Simulation summary

CdSn3O4 (Pmm2); r²SCAN+D3(BJ); a-axis length: 3.744 angstrom; unit-cell edge length b: 7.693 angstrom; c lattice constant: 4.663 angstrom; ρ_calc: 6.583 g/cm3; nearest-neighbor distance averaged over all atoms: 2.169 angstrom
ZrSiC₂ (R3m), +1.5% [0001] uniaxial strain; WC; theoretical band gap: 0.9 eV
titanium manganese niobium oxide TiMn₂NbO₈ (Cmmm), using the TiV₂NbO₈ cell parameters; r2SCAN; magnetic moment: 0.6 μ_B/atom
GeTeO₄ (Cmmm); mBJ; theoretical band gap: 1.2 eV
Hg₄S₂SeTe (Pmmm); r2SCAN (remark: doubtful); D(E) averaged from about 0.2 eV below to about 0.2 eV above EF: 0.392 states/eV per atom
Ge₂SiN₄ (Pm); PBEsol; volume per atom: 12 Å^3/atom
GaAlO3 (R3c); WC; theoretical band gap: 3.7 eV [observed: GaAlO3 (alloy, R-3c): band gap = 6.45 eV (film, XPS energy-loss onset)]
intermetallic FeCoMnNi (Pmmm); MACE-MPA-0 (machine-learned potential); arithmetic mean of the Voigt and Reuss shear moduli: 85.64 GPa; Young's modulus (Voigt–Reuss–Hill average): 215.8 GPa [observed: FeCoMnNi (Fm-3m): shear modulus = 77 GPa (polycrystal)]
lanthanum bismuth aluminum oxide LaBiAl₂O₆ (R32), -1.5% equibiaxial strain in (0001); PET-OMAD-S (machine-learned potential); E(ε) − E(0): 6.849 meV/atom; average of the two in-plane principal stresses (tension taken as positive): -6.697 GPa
perovskite RbMnF3 (Pm-3m); r2SCAN (remark: not the ground state); arithmetic mean of the Voigt and Reuss shear moduli: 34.62 GPa; Young's modulus (Voigt–Reuss–Hill average): 89.81 GPa; C11: 129.3 GPa; C12: 45.96 GPa; C44: 30.57 GPa; largest local spin magnetic moment μ_spin: 4.626 μB [observed: shear modulus = 34.1 GPa (cubic perovskite, 295 K, Hill average of single-crystal elastic constants, ultrasonic pulse), C11 = 117 GPa (single crystal, 298 K, adiabatic), C12 = 42.2 GPa (single crystal, 300 K, sound velocity), C44 = 31.9 GPa (at 300 K, by continuous-wave ultrasonic transmission)]
Sb₂SC (P6₃/mmc); LAK; D(E) averaged from about 0.2 eV below to about 0.2 eV above EF: 0.205 states/eV per atom
niobium phosphide NbP (P6̄m2), -0.75% equibiaxial strain in (101̄0); PBEsol; volume per atom: 15 Å^3/atom
WMoSTe₃ (P3m1), -1.2% equibiaxial strain in (0001); LDA; direction-averaged hole mass mh (harmonic mean): 1.371 m_e
sodium gold cobalt oxide Na₄AuCoO₅ (Cmcm); PBE+U; largest local spin magnetic moment μ_spin: 2.970 μB
Fe₂AsCl, 2D slab, uniaxial strain εxx = -1.6%, x ∥ shortest lattice vector; PBE (remark: doubtful); work function φ: 5.1 eV
KScTi2O6 (Amm2), on the lattice of KScZr2O6; r2SCAN; conduction-band effective mass: 2.59 m_e
titanium nitride TiN; r²SCAN+rVV10; E_f: -2.0 eV atom⁻¹ [observed: formation enthalpy = -338.1 kJ/mol, or -1.752 eV/atom (298 K)]
Ge₁₁Sn₃ (Cm); r²SCAN+D3(BJ); D(E) averaged from about 0.4 eV below to about 0.4 eV above EF: 0.034 states/eV per atom
gadolinium ruthenium germanide GdRu₂Ge₂ (I4/mmm), +1% equibiaxial strain in (001), other strain components zero; r²SCAN+rVV10; magnetic moment: 1.4 μ_B/atom [observed: unstrained GdRu2Ge2 (I4/mmm): saturation moment per atom = 1.4 μB (in a saturating field, 2 K, vibrating-sample magnetometry)]
intermetallic IrCo₂ (I4/mcm); PBEsol; volume per atom: 13 Å^3/atom
platinum molybdenum selenide PtMoSe₄, 2D slab; MS2; work function φ: 4.8 eV
WSe2, sheet; r2SCAN; average in-plane Young's modulus of the sheet: 124.8 N/m
intermetallic MoRh (R3̄m), +1% equibiaxial strain in (0001); PBEsol; volume per atom: 15 Å^3/atom
Hf2ZrTiSi4 (Pm), +3% biaxial strain in the (001) plane; r2SCAN; volume per atom: 17 Å^3/atom